r²SCAN predicts that RbScO2 (No. 122) has a hole effective mass (harmonic mean over directions) of 2.019 m₀.
LDA gives a palladium(II) selenide(101) slab (No. 131) (thickness t = 12.7 Å) a WF of 5.52 eV.
vdW-DF-cx gives a two-dimensional crystal of NbSe2I2 a valence band maximum below the vacuum level of 5.13 eV.
r²SCAN predicts that a Cs2TaBr6(110) slab (No. 225) (thickness t = 11.3 Å) has a WF of 3.78 eV.
N12 gives Bi on the Po site (BiPo) (6-fold site) in RaPo3 (No. 127) (sublattice concentration 1/24) (remark: doubtful: it includes the strain energy of another functional's geometry) an energy of substitution of 0.81 eV.
LDA predicts that a Ti3MoIr2(010) slab (No. 65) (thickness t = 13.1 Å) has a WF of 4.13 eV.
LDA predicts that Sc3Hf2ZrIr6 (No. 65) (remark: doubtful: it includes the strain energy of another functional's geometry) has a mixing enthalpy with respect to P4/mmm ScHfIr2 and P4/mmm ScZrIr2 of 1.875 meV atom⁻¹.
PET-OMAD-S (machine-learned potential) predicts that Se on the S site (SeS) (6-fold site) in Ta3S4 (No. 176) (sublattice concentration 1/16) has an energy of substitution of 0.94 eV.
PBEsol predicts that a neutral missing Mg atom (VMg) (next to 1 Ag, 4 Au, 6 Mg and 3 Rh) in Mg4RhAu2Ag (No. 166) (supercell size: 32 atoms) has a DOS within ~0.4 eV of EF of 0.355 states/eV per atom.
MACE-MPA-0 (machine-learned potential) predicts that a neutral missing Ir atom (VIr) (8-fold site) in Ir2Ni3Cu3Al8 (No. 99) (supercell size: 32 atoms, reference: pure elements) has an E_f of 2.01 eV.
GAM gives Pd on the Zr site (PdZr) in zirconium diboride (No. 164) (sublattice concentration 1/18) (remark: doubtful: it includes the strain energy of another functional's geometry) an energy of substitution of 5.61 eV.
HSE06 gives a Ti5Ru4Pd(101) slab (No. 123) (thickness t = 9.0 Å) a WF of 3.76 eV.
SevenNet-0 (machine-learned potential) predicts that La10N2O4Se7S (No. 8) has a polycrystalline shear wave velocity of 2.275 km s⁻¹ and a Debye characteristic temperature from elastic data of 262.9 K.
HSE12s predicts that a Nb2CSb(11-20) slab (No. 166) (thickness t = 9.8 Å) has a calculated electronic band gap of 0.00 eV.
PBEsol predicts that Cs3K2AgSb2 (R-3m) has a lowest optical-branch frequency at the BZ center (negative for an imaginary mode) of 34.50 1/cm.
MACE-MPA-0 (machine-learned potential) predicts that K2SeSO8 (No. 1) has an atomic volume of 17.6 Å³ per atom.
PBEsol gives the (10-11) surface of Pd2AuSi4 (R-3m) (10.0 Å film) a DOS within ~0.2 eV of EF of 0.323 states/eV per atom.
r²SCAN gives chalcopyrite CdSnSb2 a formation enthalpy of -0.09 eV/atom.
PBEsol predicts that a neutral Y vacancy (7-fold site) in Y4Ir4Ga (C2/m) (27-atom cell) has a DOS within ~0.4 eV of EF of 0.575 states/eV per atom.
PBEsol predicts that YbAsO4 (I41/amd) has a Hill shear modulus of 66.76 GPa, an isotropic Young's modulus in the Voigt–Reuss–Hill (VRH) scheme of 174.6 GPa, a C11 of 268.2 GPa, a C12 of 49.07 GPa, a C13 of 102.0 GPa and a C33 of 348.3 GPa.
HSE06 gives the (11-20) surface of Ti2NbMoC4 (R-3m) (6.1 Å film) a DOS within ~0.2 eV of EF of 0.444 states/eV per atom.
PBEsol predicts that Na substituting for Ba (site 2 of 2) in Ba3HfSn2O9 (P-3m1) (1 in 9) (remark: doubtful) has a total magnetic moment per cell of 0.979 Bohr magnetons.
PET-OMat-S (machine-learned potential) gives calcium silicon nitride (No. 122) (remark: without LO-TO splitting) a highest-frequency Γ mode without LO–TO splitting of 886 1/cm.
sX-LDA predicts that a LiTlSe2(110) slab (No. 122) (thickness t = 10.5 Å) has a CBM depth below vacuum of 4.81 eV.
PBEsol gives Ru substituting for Ti in L12 TiAl3 (Pm-3m) (25% Ru) a DOS within ~0.4 eV of EF of 0.519 states/eV per atom.
HSE06 gives neutral Mg on the Bi site (MgBi) in Mg2Pd4AuBi (No. 166) (supercell size: 32 atoms, reference: pure elements) (remark: doubtful: it includes the strain energy of another functional's geometry) an E_f of -0.79 eV.
r²SCAN gives a Sr2PbGe2(100) slab (No. 65) (thickness t = 8.1 Å) an avg. NN distance rNN of 2.937 Å, a geometric slab thickness excluding atomic radii of 6.361 Å and a closest atom–atom distance of 2.483 Å.
r2SCAN+SOC predicts that neutral W on the Nb site (WNb) in NbWRuCo5 (No. 25) (supercell size: 32 atoms) has a DOS within ~0.4 eV of EF of 0.789 states/eV per atom.
r²SCAN predicts that RaBr4 (No. 2) has a formation enthalpy of -1.63 eV/atom.
SevenNet-l3i5 (machine-learned potential) predicts that MnCuO2 (No. 98) has a bulk modulus K of 128 GPa. When MnCuO2 (monoclinic distorted delafossite, C2/m) is measured, the bulk modulus is 116 GPa (powder, synchrotron XRD in diamond anvil cell).
PBEsol gives a Co3Ni2Si5(110) slab (No. 123) (thickness t = 7.9 Å) a DOS within ~0.2 eV of EF of 0.585 states/eV per atom.
rev-vdW-DF2 gives a two-dimensional crystal of HfS2Br2 (No. 12) (2L) a valence band maximum below the vacuum level of 6.24 eV.